| compound | symmetry | system | functional | remark | result | measured |
|---|---|---|---|---|---|---|
| 2H-tungsten telluride | - | atomically thin sheet, number of layers: 2 | PBE+rVV10L | - | conduction band minimum below the vacuum level 3.67 eV | - |
| ordered Sn1.5GeSi0.5N4 | C2/m, No. 12 | Ga(Sn) defect (6-fold site), 1 of 6 replaced | HSE03 | - | theoretical largest spacing between adjacent energy levels near the Fermi level 1.808 eV; theoretical energy of the lowest unoccupied state relative to the highest occupied state 0.000 eV; net magnetic moment of the simulation cell (spin only) 1 Bohr magnetons; maximum local spin moment 0.135 Bohr magnetons | - |
| ordered In0.5Al0.5P0.75As0.25 | Cm, No. 8 | - | GGA-PBE | - | mass density 3.875 g/cm3; mean NN distance 2.455 Å; cell parameter a 13.60 Å; cell length b 4.083 Å; unit-cell edge length c 7.072 Å; interaxial angle β in the conventional cell 99.98 degrees | - |
| Sn3Ge4SeTe6 | Cm, No. 8 | Al(Ge) defect (site 1 of 4), 1 of 12 replaced | AM05 | doubtful: it includes the strain energy of another functional's geometry | substitution energy E_sub 0.05 eV | - |
| ordered InTe0.5S0.5 | - | atomically thin sheet | GGA-PBEsol | - | formation enthalpy -0.38 eV/atom | - |
| B1 zinc(II) oxide | - | (001) slab, 13.0 Å thick layer | rigid-ion Morse (force field) | - | surface energy 1.01 J/m^2 | - |
| CSi3 | P2/m, No. 10 | - | PET-OMAD-S (machine-learned potential) | - | atomic volume 14.8 A^3/atom | - |
| MoGe2 | Pnma | (100) surface, 9.5 Å film | GGA-PBEsol | - | density of electronic states g(E) within roughly 0.2 eV on either side of the Fermi level 0.587 states/eV per atom | - |
| AsSbSTe2 | R3m, No. 160 | atomically thin sheet, number of layers: 2 | PBE+D3(BJ) | - | energy of cleavage 0.46 J/m^2 | - |
| ordered W0.5Mo0.5Ge0.5Si1.5 | Amm2, No. 38 | (010) slab, 4.6 Å thick layer | PBE+rVV10L | doubtful: it includes the strain energy of another functional's geometry | surface energy 2.30 J/m^2 | - |
| wurtzite Si0.5Ge0.5 | P6_3mc, No. 186 | (11-20) slab, film thickness: 9.9 Å, termination: H | MS2 | - | E_vac − E_VBM 4.87 eV | - |
| ordered Cd0.75Zn0.25Te0.75S0.25 | R3m, No. 160 | - | PET-MAD-S 1.6+D3(BJ) (machine-learned potential) | - | isotropic shear modulus μ (Hill approximation) 14.56 GPa; Young's modulus (Voigt–Reuss–Hill average) 39.54 GPa; maximum zone-centre vibrational frequency of the computational cell 260.8 cm-1; E_mix (ref. Cd3ZnTe4 and Cd3ZnS4, both P-43m) 29.52 meV/atom; polycrystalline Poisson's ratio ν (Hill average) 0.358; longitudinal sound velocity v_l (polycrystalline) 3.422 km s⁻¹ | - |
| tantalum(IV) sulfide | - | Se(S) defect in a sheet, 1 of 24 replaced | GGA-PBEsol | - | work function Φ 5.09 eV | - |
| titanium trisulphide | P2_1/m, No. 11 | - | LDA | - | atomic volume 17.2 A^3/atom | volume 18.12 Å³/atom (293 K, diffraction) |
| Ag2BiO3 | Pc, No. 7 | v(Bi)^0 defect (site 2 of 2), 24-atom supercell | GGA-PBEsol | - | average outward breathing displacement of the defect's nearest neighbours 0.545 Å; largest atomic shift in the host crystal 1.250 Å | - |
| IrCo2NiAl4 | P4/mmm, No. 123 | Fe(Ni) defect, 1 of 4 replaced | GGA-PBEsol | - | substitution energy E_sub 0.46 eV | - |
| HfS2 | I-42d | (110) surface, 7.8 Å film | r²SCAN | doubtful: it includes the strain energy of another functional's geometry | surface energy -0.04 J/m^2 | - |
| ordered Cs0.5K0.5NaSe | P-4m2, No. 115 | - | PET-OMAD-S (machine-learned potential) | doubtful: the cell and its end members may not have kept one structure | E_mix (ref. KNaSe and CsNaSe, both F-43m) 8.147 meV/atom | - |
| CuPt-ordered GaP0.5As0.5 | R3m, No. 160 | Pb(Ga) defect (next to 3 As and 1 P), 1 of 14 replaced | LDA | doubtful | net magnetic moment of the simulation cell (spin only) 0.000 Bohr magnetons; maximum local spin moment 0.000 Bohr magnetons | - |
| TaW5Nb2C6 | Pm, No. 6 | - | GGA-PBEsol | - | formation enthalpy -0.25 eV/atom | - |
| monoclinic Ga2S3 | Cc | (010) surface, 9.5 Å film | LDA | - | conduction band minimum below the vacuum level 4.45 eV | - |
| Sr3CdIn2Al6Sb3 | P31m, No. 157 | - | LAK | - | density of electronic states g(E) within roughly 0.4 eV on either side of the Fermi level 0.243 states/eV per atom | - |
| Ti6CN5 | P-1, No. 2 | P(N) defect (site 1 of 3), 1 of 10 replaced | r²SCAN | - | substitution energy E_sub 4.11 eV | - |
| tantalum mononitride | P-6m2, No. 187 | (11-20) slab, 4.4 Å thick layer | GGA-PBE | - | surface energy 3.14 J/m^2 | - |
| Bi2Se2S | Pnma, No. 62 | - | GGA-PBEsol | doubtful | ε_∞ (isotropic average) 18.45; mean long-wavelength refractive index 4.295 | - |
| HfSSe | - | atomically thin sheet | SCAN | - | E_vac − E_VBM 6.12 eV | - |
| Ti2AgIn | P4mm, No. 99 | (110) slab, 7.0 Å thick layer | optB88-vdW | - | work function Φ 4.05 eV | - |
| ordered Hf0.5Zr0.5NI | R3m, No. 160 | v(N)^0 defect (next to 1 Hf and 3 Zr), 24-atom supercell | r²SCAN | doubtful: the moment doesn't fit the electron count, so bands are partly filled on this k-mesh | net magnetic moment of the simulation cell (spin only) 0.556 Bohr magnetons; maximum local spin moment 0.068 Bohr magnetons | - |
| GaAl3PAs3 | Pm | - | GGA-PBEsol | doubtful | ε(0) 12.1 | - |
| ordered Sn0.2Ge0.8Se0.2Te0.8 | Cm, No. 8 | v(Te)^0 defect (site 4 of 4), 30-atom supercell | GGA-PBEsol | - | net magnetic moment of the simulation cell (spin only) 0.000 Bohr magnetons; maximum local spin moment 0.000 Bohr magnetons | - |
| Y2TaNbO8 | C2 | - | HSE | - | theoretical largest spacing between adjacent energy levels near the Fermi level 5.219 eV; theoretical energy of the lowest unoccupied state relative to the highest occupied state 5.219 eV | - |
| ordered AlP0.5Sb0.5 | R3m, No. 160 | (11-20) slab, 4.1 Å thick layer | PW91 | - | theoretical smallest direct gap 1.931 eV | - |